Compound	Space group	System	observed	Functional	Result
Rh1 Sn4	P3$_1$21, No. 152	-	a = 6.774, c = 8.614 Å (single crystal, single-crystal X-ray diffraction)	DFT (r2SCAN)	cell parameter a 6.835 Å; unit-cell edge length c 8.653 Å; theoretical density 8.221 g/cc; mean nearest-neighbor separation 2.763 Å; distance from tin to the closest atom in its first coordination shell 2.730 Å; first-shell Sn bond distance (max.) 3.370 Å
Ag1 O8 P2 Rh1	C2/m, No. 12	ε$_{biax}$ = +2% in the (001) plane	-	DFT (r2SCAN)	cell parameter a 8.127 Å; lattice parameter b 5.312 Å; unit-cell edge length c 6.832 Å; theoretical density 4.522 g/cc; mean nearest-neighbor separation 1.617 Å; distance from oxygen to the closest atom in its first coordination shell 1.505 Å